| Formula | Space group | Theory | Remark | Result | lab value |
|---|---|---|---|---|---|
| hexagonal MnPd₃Cu₃ | P6₃/m, #176 | DFT-r2SCAN | - | resistivity–mean free path product along the worst axis 18.2 ×10⁻¹⁶ Ω m²; transport spin polarization P_t 27 % | - |
| Sc4IrIn3 | P4/mmm | DFT-r2SCAN | - | shear modulus 47.9 GPa; Young's modulus E 121 GPa; Poisson's ratio ν 0.26; ρ_calc 7.12 g/cc; bulk modulus under hydrostatic loading 83.1 GPa; elastic anisotropy index Aᵁ 0.53 | - |
| LiSmO2 | P21/c | r2SCAN shifted to the HSE06 gap | 4f levels left out | absorption threshold for vertical transitions at α = 1 μm⁻¹ 5.77 eV; calculated onset–gap separation (E_onset − E_gap) 0.57 eV; absorption threshold for vertical transitions at α = 10 μm⁻¹ 6.22 eV; optical absorption coefficient for vertical transitions at a wavelength of 589 nm 0.00 per μm; ideal solar cell efficiency η (thickness L = 0.5 μm, direct absorption) 0.0 % | - |
| orthorhombic CaBiCr₂O₆ | Pmn2₁, #31 | DFT-HSE06 | - | largest sphere-integrated Cr moment magnitude 2.31 μB; largest sphere-integrated O moment magnitude 0.11 μB | - |
| YScHf2N4 | Imma | DFT-r2SCAN | - | R(450 nm) 3 %; R(550 nm) 75 %; R(633 nm) 89 %; R(650 nm) 90 % | - |
| orthorhombic La₂Au₃Sb | Fmmm, #69 | DFT-r2SCAN | - | average Bader volume per La atom 22.2 Å3; average Bader volume per Au atom 26.3 Å3; average Bader volume per Sb atom 29.2 Å3 | - |
| Y6Se3S2 | C2/m | DFT-r2SCAN | - | average Bader volume per Y atom 19.4 Å3; average Bader volume per Se atom 31.3 Å3; average Bader volume per S atom 27.6 Å3 | - |
| chenite (Pb₄Cu(SO₄)₂(OH)₆) | - | r2SCAN+U | - | average Bader volume per Pb atom 22.8 Å3; average Bader volume per Cu atom 9.8 Å3; average Bader volume per H atom 2.1 Å3; average Bader volume per S atom 3.5 Å3; average Bader volume per O atom 15.0 Å3 | - |
| trigonal Ba₂(CN₂)F₂ | P3̄m1, #164 | DFT-r2SCAN | - | shortest C–N bond length 1.23 angstrom; shortest Ba–F bond length 2.65 angstrom | - |
| alpha-MoTe₂ | - | DFT-HSE06 | - | calculated smallest valence-to-conduction band separation at the same k-point 1.40 eV; calculated E_gap with SO coupling 1.14 eV; calculated direct band gap with SOC 1.26 eV | smallest direct gap 1.06 eV (spectroscopic ellipsometry), band gap 0.85 eV (ionic gate spectroscopy) |
| Sc5ZrIr6 | Immm | DFT-r2SCAN | - | wavelength of the reflectance dip 420 nm; R at the reflectance dip 32 % | - |
| tetragonal NbO(AsO₄) | P4/n, #85 | DFT-r2SCAN | - | 2p orbital population per O atom (occupied states) 4.9; DOS-weighted average of E − E_VBM over occupied O 2p states -2.27 eV | - |
| cubic BaIr₄As₁₂ | Im3̄, #204 | DFT-r2SCAN | - | Drude plasma frequency 2.29 eV; r.m.s. Fermi speed 2.74 ×10⁵ m/s; ρ·λ 28.2 ×10⁻¹⁶ Ω m² | - |
| Mg5NbRh6 | Cmmm | DFT-r2SCAN | - | shear modulus 71.9 GPa; Young's modulus E 185 GPa; Poisson's ratio ν 0.28; ρ_calc 7.72 g/cc; bulk modulus under hydrostatic loading 142 GPa; elastic anisotropy index Aᵁ 0.07 | - |
| orthorhombic Ba₂BiSbSe₅ | Cmc2₁, #36 | DFT-HSE06 | - | calculated energy gap 0.24 eV | - |
| K3TbGe3O8(OH)2 | Pnma | DFT-HSE06 | 4f levels left out | calculated energy gap 5.61 eV | - |